According to vdW-DF-C09, SrSi2 (#164) has a volume of 23 Å³ per atom. Measurements on SrSi2 (P4332) find a volume of 23.26 Å³/atom (diffraction).